Computed values

- GeSi2 (space group P-3m1), +1% biaxial strain in the (0001) plane: GFN1-xTB (tight binding) computed smallest valence-to-conduction band gap at the same k-point 1.178 eV
- WC-type NbN: SevenNet-l3i5 (machine-learned potential) cell volume per atom 11.1 A^3/atom; vs measured: volume = 10.44 Å³/atom (diffraction)
- anatase-type SnO<sub>2</sub>: HSE06@PBE computed smallest valence-to-conduction band gap at the same k-point 3.787 eV; vs measured: SnO2 (tetragonal, P42/mnm): band gap = 3.6 eV
- NbTaSc<sub>2</sub>N<sub>4</sub> (space group P3m1), +2.4% biaxial strain in the (11-20) plane, other dimensions held: PBE (remark: doubtful) elastic strain energy 23.32 meV per atom